First-principles data

Calculations on V5Al (space group Cmmm, no. 65) (at 10 GPa) with r²SCAN yield a unit-cell edge length a of 4.244 Å, a cell parameter along the b axis of 12.16 Å, a c of 2.999 Å, a volumetric mass density of 6.045 g/cm3, a mean nearest-neighbour distance of 2.480 Å and a minimum distance from Al to its nearest neighbors of 2.598 Å.
Calculations on InGa2AlAs4 (space group Pmm2, no. 25) (-0.8% biaxial strain in the (001) plane) with HSE yield a unit-cell edge length a of 4.053 Å, a cell parameter along the b axis of 4.056 Å, a c of 11.70 Å, a volumetric mass density of 5.018 g/cm3, a mean nearest-neighbour distance of 2.481 Å and a minimum distance from As to its nearest neighbors of 2.456 Å.
With r²SCAN, we obtain for Y4AsBiSb2 (space group Cmmm, no. 65) (-2.4% biaxial strain in the (001) plane) a unit-cell edge length a of 8.500 Å, a cell parameter along the b axis of 11.99 Å, a c of 4.401 Å, a volumetric mass density of 6.538 g/cm3, a mean nearest-neighbour distance of 2.969 Å and a minimum distance from Bi to its nearest neighbors of 3.095 Å.
With r²SCAN, we obtain for Sc2InGaN4 (space group Amm2) a unit-cell edge length a of 3.417 Å, a cell parameter along the b axis of 6.860 Å, a c of 9.570 Å, a volumetric mass density of 4.894 g/cm3, a mean nearest-neighbour distance of 2.038 Å and a minimum distance from N to its nearest neighbors of 1.987 Å.
Calculations on CuAgGeS2Te (space group Cm, no. 8) (+3% biaxial strain in the (010) plane) with r²SCAN yield a unit-cell edge length a of 13.38 Å, a cell parameter along the b axis of 3.930 Å, a c of 6.013 Å, a volumetric mass density of 5.065 g/cm3, a mean nearest-neighbour distance of 2.377 Å and a minimum distance from Ge to its nearest neighbors of 2.231 Å.
In the lab, C2H2O4 (P21/c) shows a = 5.327, b = 6.013, c = 5.446 Å (single crystal, 298 K, single-crystal X-ray diffraction, on the paper's own axes). With r²SCAN+D3(BJ), we obtain for C2H2O4 (space group P21/c, no. 14) (at 4 GPa) a unit-cell edge length a of 5.199 Å, a cell parameter along the b axis of 5.489 Å, a c of 5.072 Å, a volumetric mass density of 2.337 g/cm3, a mean nearest-neighbour distance of 1.121 Å and a first-shell O bond distance (max.) of 1.223 Å.
Calculations on SrH4O2Br2 (space group C2/m, no. 12) with GGA-PBEsol yield a unit-cell edge length a of 9.702 Å, a cell parameter along the b axis of 9.311 Å, a c of 4.516 Å, a volumetric mass density of 2.519 g/cm3, a mean nearest-neighbour distance of 1.440 Å and an interaxial angle β in the conventional cell of 113.6 °.
Experiment gives Ir3Si (I4/mcm) a = 5.222, c = 7.954 Å (U3Si type) and a density of 18.52 g/cm³ (SeTl type). Calculations on Ir3Si (space group I4/mcm, no. 140) with r²SCAN yield a unit-cell edge length a of 5.254 Å, a c of 7.994 Å, a volumetric mass density of 18.21 g/cm3 and a mean nearest-neighbour distance of 2.472 Å.
Calculations on ordered Ge0.5Si4.5C (space group Pmm2, no. 25) with r²SCAN yield a unit-cell edge length a of 3.603 Å, a cell parameter along the b axis of 3.604 Å, a c of 15.29 Å, a volumetric mass density of 2.922 g/cm3, a mean nearest-neighbour distance of 2.187 Å and a minimum distance from C to its nearest neighbors of 2.018 Å.
With r²SCAN, we obtain for MgScAu2Si2 (space group P-6m2) a unit-cell edge length a of 4.190 Å, a c of 6.897 Å, a volumetric mass density of 8.225 g/cm3 and a mean nearest-neighbour distance of 2.596 Å.
Experiment gives AgInTe2 (chalcopyrite, I-42d) at ambient pressure a = 6.42, c = 12.59 Å (298 K) and a density of 6.12 g/cm³ (X-ray). With HSE, we obtain for AgInTe2 (space group I-42d, no. 122) (at 1.5 GPa) a unit-cell edge length a of 6.458 Å, a c of 12.68 Å, a volumetric mass density of 6.002 g/cm3, a mean nearest-neighbour distance of 2.776 Å, a minimum distance from Ag to its nearest neighbors of 2.773 Å and a first-shell Ag bond distance (max.) of 2.773 Å.
Calculations on NbS2F2 (space group P-1, no. 2) (at 4 GPa) with r²SCAN+D3(BJ) yield a unit-cell edge length a of 5.188 Å, a cell parameter along the b axis of 5.798 Å, a c of 6.397 Å, a volumetric mass density of 4.263 g/cm3, a mean nearest-neighbour distance of 2.065 Å and a minimum distance from Nb to its nearest neighbors of 2.099 Å.
Calculations on Mg2Zn2S3Te (space group R3m) with HSE yield a unit-cell edge length a of 4.034 Å, a c of 40.22 Å, a volumetric mass density of 3.543 g/cm3, a mean nearest-neighbour distance of 2.424 Å, a minimum distance from Zn to its nearest neighbors of 2.345 Å and a first-shell Zn bond distance (max.) of 2.433 Å.
With r²SCAN, we obtain for Mg5SSe4 (space group Immm) (at 4 GPa) a unit-cell edge length a of 3.759 Å, a cell parameter along the b axis of 5.320 Å, a c of 18.81 Å, a volumetric mass density of 4.145 g/cm3, a mean nearest-neighbour distance of 2.635 Å and a minimum distance from S to its nearest neighbors of 2.587 Å.
With rVV10, we obtain for ZrMo3S6Te2 (space group P3m1, no. 156) a unit-cell edge length a of 3.408 Å, a c of 25.45 Å, a volumetric mass density of 5.363 g/cm3 and a mean nearest-neighbour distance of 2.538 Å.
Calculations on Ba3MoO6 (space group C2/m, no. 12) with GGA-PBEsol yield a unit-cell edge length a of 10.39 Å, a cell parameter along the b axis of 6.035 Å, a c of 6.266 Å, a volumetric mass density of 6.093 g/cm3, a mean nearest-neighbour distance of 2.133 Å and an interaxial angle β in the conventional cell of 123.1 °.
Measurements on Zr2N2Se (P63/mmc) at ambient pressure find a = 3.64, c = 13.164 Å. Calculations on Zr2N2Se (space group P63/mmc, no. 194) (at 8 GPa) with HSE yield a unit-cell edge length a of 3.589 Å, a c of 12.98 Å, a volumetric mass density of 6.642 g/cm3, a mean nearest-neighbour distance of 2.262 Å, a minimum distance from Se to its nearest neighbors of 2.849 Å and a first-shell Se bond distance (max.) of 3.155 Å.
Calculations on BaAgP (space group P-6m2, no. 187) (-4.5% uniaxial strain along [0001]) with HSE yield a unit-cell edge length a of 4.498 Å, a c of 4.346 Å, a volumetric mass density of 6.023 g/cm3, a mean nearest-neighbour distance of 2.860 Å, a minimum distance from P to its nearest neighbors of 2.597 Å and a first-shell P bond distance (max.) of 2.597 Å.
Calculations on MgCN2 (space group P63/mmc, no. 194) (at 4.5 GPa) with r²SCAN yield a unit-cell edge length a of 3.194 Å, a c of 9.380 Å, a volumetric mass density of 2.578 g/cm3, a mean nearest-neighbour distance of 1.456 Å, a minimum distance from N to its nearest neighbors of 1.222 Å and a first-shell N bond distance (max.) of 1.222 Å.
Experiment gives unstrained BaTa2O6 (hexagonal, P6/mmm) a density of 7.65 g/cm³ (experimental density). With r²SCAN, we obtain for BaTa2O6 (space group P-31m, no. 162) (-1.5% biaxial strain in the (11-20) plane) a unit-cell edge length a of 5.308 Å, a c of 5.596 Å, a volumetric mass density of 7.141 g/cm3, a mean nearest-neighbour distance of 2.061 Å, a minimum distance from Ta to its nearest neighbors of 1.981 Å and a first-shell Ta bond distance (max.) of 1.994 Å.
Calculations on Sn2GeSe3 (space group P3m1, no. 156) (+1.6% biaxial strain in the (11-20) plane) with GGA-PBEsol yield a unit-cell edge length a of 4.148 Å, a c of 10.31 Å, a volumetric mass density of 5.992 g/cm3, a mean nearest-neighbour distance of 2.822 Å, a minimum distance from Ge to its nearest neighbors of 2.725 Å and a first-shell Ge bond distance (max.) of 3.028 Å.
With r²SCAN+D3(BJ), we obtain for GeBiTe2Se (space group C2, no. 5) (+0.5% biaxial strain in the (001) plane) a unit-cell edge length a of 7.246 Å, a cell parameter along the b axis of 12.45 Å, a c of 7.210 Å, a volumetric mass density of 6.291 g/cm3, a mean nearest-neighbour distance of 2.588 Å and a minimum distance from Ge to its nearest neighbors of 2.382 Å.
Calculations on InAl2BN4 (space group P-42m) (+1% biaxial strain in the (001) plane) with r²SCAN yield a unit-cell edge length a of 4.425 Å, a c of 4.230 Å, a volumetric mass density of 4.724 g/cm3, a mean nearest-neighbour distance of 1.784 Å, a minimum distance from B to its nearest neighbors of 1.669 Å and a first-shell B bond distance (max.) of 1.669 Å.
With r²SCAN, we obtain for BaPtAu4 (space group Cmmm, no. 65) a unit-cell edge length a of 5.813 Å, a cell parameter along the b axis of 9.859 Å, a c of 4.506 Å, a volumetric mass density of 14.41 g/cm3, a mean nearest-neighbour distance of 2.864 Å and a minimum distance from Au to its nearest neighbors of 2.742 Å.
Calculations on ScSeF (space group C2/m) with HSE06+D3 yield a unit-cell edge length a of 9.401 Å, a cell parameter along the b axis of 3.738 Å, a c of 6.385 Å, a volumetric mass density of 4.428 g/cm3, a mean nearest-neighbour distance of 2.335 Å and an interaxial angle β in the conventional cell of 107.1 °.
With r²SCAN, we obtain for Ta5Ru (space group C2/m, no. 12) (-3% uniaxial strain along [010]) a unit-cell edge length a of 10.44 Å, a cell parameter along the b axis of 3.146 Å, a c of 6.570 Å, a volumetric mass density of 16.38 g/cm3, a mean nearest-neighbour distance of 2.769 Å and a minimum distance from Ta to its nearest neighbors of 2.760 Å.
With r²SCAN, we obtain for Mg3HgS4 (space group P-43m) (at 1 GPa) a unit-cell edge length a of 5.689 Å, a volumetric mass density of 3.624 g/cm3, a mean nearest-neighbour distance of 2.449 Å, a minimum distance from Hg to its nearest neighbors of 2.556 Å, a first-shell Hg bond distance (max.) of 2.556 Å and a ΔV/V_0 of -1.588 %.
Calculations on Zn3InGaO6 (space group R3m) with r²SCAN yield a unit-cell edge length a of 3.288 Å, a c of 41.39 Å, a volumetric mass density of 6.127 g/cm3 and a mean nearest-neighbour distance of 1.971 Å.
With HSE, we obtain for GaGeP (space group P3m1, no. 156) a unit-cell edge length a of 3.918 Å, a c of 9.607 Å, a volumetric mass density of 4.507 g/cm3, a mean nearest-neighbour distance of 2.371 Å, a minimum distance from Ge to its nearest neighbors of 2.351 Å and a first-shell Ge bond distance (max.) of 2.472 Å.
With r²SCAN, we obtain for VNbO4 (space group Cmm2, no. 35) a unit-cell edge length a of 6.547 Å, a cell parameter along the b axis of 6.688 Å, a c of 3.028 Å, a volumetric mass density of 5.207 g/cm3, a mean nearest-neighbour distance of 1.938 Å and an avg. distance from V to its 6 NNs of 2.008 Å.
With HSE06+D3, we obtain for ordered Sr0.5Ca0.5I2 (space group P2/m, no. 10) (+2% biaxial strain in the (100) plane) a unit-cell edge length a of 7.019 Å, a cell parameter along the b axis of 4.741 Å, a c of 8.244 Å, a volumetric mass density of 3.845 g/cm3, a mean nearest-neighbour distance of 3.196 Å and a minimum distance from I to its nearest neighbors of 3.170 Å.
With r²SCAN, we obtain for B3PAsSb (space group P3m1, no. 156) a unit-cell edge length a of 3.442 Å, a c of 8.459 Å, a volumetric mass density of 4.976 g/cm3, a mean nearest-neighbour distance of 2.048 Å, a minimum distance from P to its nearest neighbors of 1.927 Å and a first-shell P bond distance (max.) of 2.080 Å.